Simulation summary

When a neutral V_O center (site 3 of 4) in Sn2GeSiO8 (Cmm2) (simulation box of 24 atoms) is calculated with PBE0, the calculated maximum gap around the Fermi energy is 2.933 eV and the calculated HOMO-LUMO gap is 2.933 eV.
We ran RPBE on a neutral V_Ga center (site 3 of 3) in Ga3InN4 (Pm) (simulation box of 32 atoms) and found that its calculated maximum gap around the Fermi energy is 0.798 eV and its calculated HOMO-LUMO gap is 0.226 eV. Experiment gives In0.25Ga0.75N (alloy, wurtzite, P63mc) a band gap of 2.71 eV (film, spectroscopic ellipsometry).
We ran LDA on AlB3N4 (Amm2) and found that its calculated maximum gap around the Fermi energy is 3.141 eV and its calculated HOMO-LUMO gap is 3.141 eV.
We ran HSE06 on a neutral Mo_W center in a sheet of MoWTe4 (36-atom simulation cell, biaxially strained in-plane by +0.8%) and found that its calculated maximum gap around the Fermi energy is 1.482 eV and its calculated HOMO-LUMO gap is 1.482 eV.
We ran HSE06 on an As_Se center in a sheet of In2SeS (substitution level 1/8) and found that its calculated maximum gap around the Fermi energy is 1.424 eV, its calculated HOMO-LUMO gap is 0.918 eV, its total spin magnetic moment of the cell is 1 μ_B and its largest local magnetic moment (spin contribution) is 0.278 μ_B.
When a neutral V_Ru center in FeSi-type ruthenium monosilicide (P213) (simulation box of 32 atoms) is calculated with PBE0, the calculated maximum gap around the Fermi energy is 0.748 eV and the calculated HOMO-LUMO gap is 0.000 eV. In the lab, undoped RuSi (P213) shows a band gap of 0.26 eV (electrical transport).
We ran HSEsol on a Sb_Cd center in Zn3CdS4 (P3m1) (substitution level 1/4) and found that its calculated maximum gap around the Fermi energy is 1.813 eV, its calculated HOMO-LUMO gap is 0.000 eV, its total spin magnetic moment of the cell is 1 μ_B and its largest local magnetic moment (spin contribution) is 0.195 μ_B. Measurements on Cd0.25Zn0.75S (alloy, P63mc) find a band gap of 3.2 eV (film, optical absorption).
We ran PBE0+D4 on β-Ga2O3 (C2/m) and found that its calculated maximum gap around the Fermi energy is 4.521 eV and its calculated HOMO-LUMO gap is 4.521 eV. In the lab, it shows a band gap of 4.7 eV (beta (monoclinic), XPS O 1s energy loss).